Simulation summary

## MgFe2O3 [P-3m1]
HSE06 results
formation energy: -1.93 eV/atom

## Cs2KLaAs2 [Ibam]
r2SCAN results
average volume per atom: 41.9 Å³/atom

## BaMgHgAs2 [I-4m2]
r2SCAN results
average volume per atom: 26.1 Å³/atom

## RbCuO2 [Cmcm], spin polarisation off
r2SCAN results
crystal density: 3.87 g/cm^3
energy of cohesion: 3.72 eV/atom

## AgAlS2 (silver aluminum disulfide) [R-3m]
HSE06 results
computed band gap Eg: 1.92 eV
experiment: AgAlS2 (I-42d): band gap = 3.13 eV (single crystal, room-temperature gap)

## Nb3Ru5B2 [P4/mbm]
PBE results
net spin moment: 0.00 μB/atom

## WB (tungsten monoboride) [I41/amd]
r2SCAN results
crystal density: 11.10 g/cm^3
decomposition energy (negative if stable): 1214 meV/atom
energy of cohesion: 6.24 eV/atom
DOS(EF): 0.47 per eV per atom
experiment: WB (tetragonal, I41/amd): cohesive energy = 7.73 eV per atom (atomization energy from thermochemical data at 298 K); WB (α, tetragonal, I41/amd): density = 16 g/cm³ (theoretical density)

## Cs3NiO2(O2)2 [C2]
r²SCAN+U results
net spin moment: 0.00 μB/atom

## MnP-type nickel monosilicide
PBE results
crystal density: 5.90 g/cm^3
decomposition energy (negative if stable): -42 meV/atom
energy of cohesion: 5.16 eV/atom
DOS(EF): 0.27 per eV per atom
experiment: density = 5.92 g/cm³

## Ce3TiBi5 [P63/mcm]
r²SCAN+rVV10 results
remark: the magnetic order is undecided
net spin moment: 0.35 μB/atom

## FeNiAs [P4/nmm]
r2SCAN results
average volume per atom: 12.9 Å³/atom

## U2Mo [P6/mmm]
r2SCAN results
K0: 184 GPa

## NpB2O6 [C2]
HSE06 results
computed smallest valence-to-conduction band separation at the same k-point: 3.66 eV

## Ti3AsTe2 [R-3m]
r²SCAN+rVV10 results
maximum magnetic moment on an individual atom: 1.11 Bohr magnetons
magnetic polarization J: 0.00 T
abs(P(EF)): 0.0 %
FM stabilisation energy against the most favourable competing order: -77 meV per magnetic atom

## EuNi2Ru2B4 [P42]
PBE results
K0: 195 GPa

## BaB2O4 (barium metaborate) [Pnnm]
G0W0@r²SCAN results
computed difference between the direct and fundamental G0W0 band gaps without excitonic effects: 0.05 eV

## YScGe [Cmcm]
r2SCAN results
average volume per atom: 23.5 Å³/atom

## Sr5Fe6O18 [R3m]
r2SCAN results
maximum magnetic moment on an individual atom: 3.51 Bohr magnetons
magnetic polarization J: 0.33 T
FM stabilisation energy against the most favourable competing order: -39.4 meV per magnetic atom

## KAuSe [Cmcm]
PBE results
crystal density: 5.38 g/cm^3
decomposition energy (negative if stable): -40 meV/atom
energy of cohesion: 2.93 eV/atom

## Li2CoTiO4 [C2]
r²SCAN+U results
computed smallest valence-to-conduction band separation at the same k-point: 1.77 eV

## BeHfN2 [P3m1]
r²SCAN+rVV10 results
crystal density: 8.66 g/cm^3
decomposition energy (negative if stable): 157 meV/atom
energy of cohesion: 6.55 eV/atom

## SrZrTiO5 [Pmn21]
r2SCAN results
K0: 139 GPa

## LiCuMnSe2 [P2/m]
r2SCAN results
formation energy: -0.84 eV/atom

## AgIrF6 [R-3]
r²SCAN+rVV10 results
average volume per atom: 13.6 Å³/atom